DFT results

## fluorite-type RaF₂, (311) surface plane, 9.5 Å film
r²SCAN results
ionization energy: 6.2 eV

## Mo₃TaTi₂ (P3m1)
r²SCAN results
lattice constant a: 4.575 Å
lattice constant c: 5.344 Å

## ordered ZnS₀.₅Se₀.₅ (Pm), antimony substituting for sulfur (site 1 of 3), 1 in 6
LDA+U results
remark: doubtful
net spin moment of the cell: 0.331 μB
largest spin moment on one atom: 0.080 μB

## Ba3Ir4Ge4 (I-42m), Co substituting for Ir, 1 in 12
r2SCAN+rVV10 results
remark: doubtful: it includes the strain energy of another functional's geometry
substitution energy: 1.0 eV

## Cd₇Se₂Te₅ (R3m), neutral cadmium vacancy defect (site 1 of 7), 42-atom cell
HSE06 results
calculated widest gap near the Fermi level: 0.688 eV
calculated gap between filled and empty levels: 0.000 eV
experimental value: Cd7Se2Te5 (alloy, F-43m): band gap = 1.39 eV (film, 295 K, band-edge)

## ZrTi3NbN5 (R3m), neutral N vacancy (site 2 of 5), 40-atom cell, from the pure elements
PBEsol results
formation energy: 2.9 eV

## PdV (P4/nmm), (100) surface plane, 18.3 Å film
PBEsol results
work function: 4.3 eV

## SnSi₂As₄ (P4̄2m), indium substituting for tin, 1 in 4
PBEsol results
substitution energy: 0.2 eV

## Ag₂GeS₃ (Imm2), (100) surface plane, 5.7 Å film
HSE06 results
calculated smallest direct gap: 2.067 eV
experimental value: bulk Ag2GeS3 (Cmc21): smallest direct gap = 2.13 eV (powder, UV-vis diffuse reflectance)

## ordered MgZr₀.₅Ti₀.₅O₃ (P4mm), vanadium substituting for titanium, 1 in 4
HSE06 results
remark: doubtful
calculated widest gap near the Fermi level: 3.686 eV

## HfScP₂ (R3̄m), (112̄0) surface plane, 12.9 Å film
HSE06 results
remark: doubtful: it includes the strain energy of another functional's geometry
surface energy: 1.7 J/m2

## Ca₄GeTe₄Se (I4)
optB88-vdW results
remark: doubtful: it includes the strain energy of another functional's geometry
formation energy: -1.5 eV/atom

## MnSc₂Mg (P4/mmm), (110) surface plane, 8.9 Å film
LDA results
calculated band gap: 0.0 eV

## GaAg₃Y₄ (R3̄m), neutral silver vacancy defect (site 1 of 2), 32-atom cell
LDA results
density of states within about 0.4 eV of the Fermi level: 0.936 states/eV per atom

## RhCaP (I4₁md)
HSE06 results
density of states within about 0.2 eV of the Fermi level: 0.371 states/eV per atom

## ScNiZnAl (Imm2)
HSE06 results
volume: 15 Å³/atom

## Sn₂Li₄SO₅ (Cm)
PBEsol results
formation energy: -1.7 eV/atom

## Pt₉Fe₂Sc (P4/mmm)
HSE12 results
remark: not the ground state
density of states within about 0.4 eV of the Fermi level: 0.268 states/eV per atom
spin polarisation near the Fermi level: -18.35 %
largest spin moment on one atom: 3.947 μB

## scheelite-type VScO₄ (I4₁/a), (101) surface plane, 4.4 Å film
r²SCAN results
ionization energy: 7.6 eV

## AuK₅I₄ (I4/mmm)
HSE06 results
volume: 45 Å³/atom

## AgK₅O₂Cl₂ (Cmmm), neutral potassium vacancy defect (13-fold site), 30-atom cell, from the pure elements
LDA results
remark: doubtful: it includes the strain energy of another functional's geometry
formation energy: 2.9 eV

## NaAlP2Se6 (C2), sheet, 2 layers
r2SCAN+rVV10 results
cleavage energy: 0.3 J/m2

## CuAg₇ (Cmmm)
LDA results
remark: doubtful: it includes the strain energy of another functional's geometry
formation energy: 0.1 eV/atom

## HgCdMgTe₃ (P4̄m2)
PBEsol results
calculated widest gap near the Fermi level: 0.565 eV
calculated gap between filled and empty levels: 0.565 eV

## Ta7Nb5 (Cmmm), Zr substituting for Nb (site 3 of 3), 1 in 10
r²SCAN results
density of states within about 0.4 eV of the Fermi level: 1.337 states/eV per atom

## Fe2Co2Ni (I4mm)
PBEsol results
remark: without LO-TO splitting
highest zone-center phonon frequency: 308 cm-1

## Sc₈N₅ (R3̄m), neutral interstitial scandium, 52-atom cell
r2SCAN-L results
density of states within about 0.4 eV of the Fermi level: 0.428 states/eV per atom

## CuZr₄Mg (P4/mmm), (110) surface plane, 8.8 Å film
HSE06 results
remark: doubtful: the average over energy may be far from the value at the Fermi level itself, and can even change the other way
density of states within about 0.2 eV of the Fermi level: 0.680 states/eV per atom

## ZrCs₂Cl₆ (Fm3̄m), (111) surface plane, 12.0 Å film
PBEsol results
surface energy: 0.1 J/m2

## Ga₂Rh₂Ge (P3̄m1), (101̄0) surface plane, 14.3 Å film
r2SCAN+D3(BJ)-ATM results
surface energy: 1.7 J/m2

## chalcopyrite CuBS₂, carbon substituting for boron, 1 in 10
r²SCAN results
calculated widest gap near the Fermi level: 0.981 eV
calculated gap between filled and empty levels: 0.320 eV
experimental value: CuBS2 (I-42d): optical gap = 3.61 eV (at an unstated temperature, by diffuse reflectance, on a powder)

## Y2IrRh (P4/mmm), neutral Ir-on-Rh antisite, 32-atom cell
r²SCAN results
density of states within about 0.4 eV of the Fermi level: 0.400 states/eV per atom